First-principles data

KLaTi2O6 in Amm2 (-2% uniaxial strain along [100]) was studied in PBEsol (remark: doubtful), where its electron effective mass equals 0.77 m_0.

Within LDA, LiBr in #139 is found to have an atomic volume of 22.0 Å3/atom. Measurements on LiBr (Fm-3m) find a volume of 20.81 Å³/atom (diffraction).

Within r2SCAN+rVV10, MoWTe₄ in #187 (at 6 GPa) is found to have a hole effective mass (harmonic mean over directions) of 1.181 m_0.

Within PBEsol, K₂ClBr in #166 (-1% biaxial strain in the (0001) plane) is found to have a lowest zone-center optical phonon frequency (negative if imaginary) of 87.26 cm-1 and a mean electronic dielectric constant ε_∞ of 2.530.

Within PBEsol, a two-dimensional crystal of MoTaS₂Se₂ (remark: doubtful) is found to have a WF of 5.70 eV.

Within PBE, Sn₃Ge₂SiN₈ in #6 (+1.5% uniaxial strain along [100]) is found to have an electron effective mass of 0.19 m_0.

Within vdW-DF2, HfS2 in P63/mmc is found to have a theoretical band gap E_g of 0.40 eV. Experiment gives HfS2 (hexagonal) a band gap of 2.0 eV (indirect).

MgGeO₃ in #8 was studied in PBEsol, where its electron effective mass equals 0.24 m_0.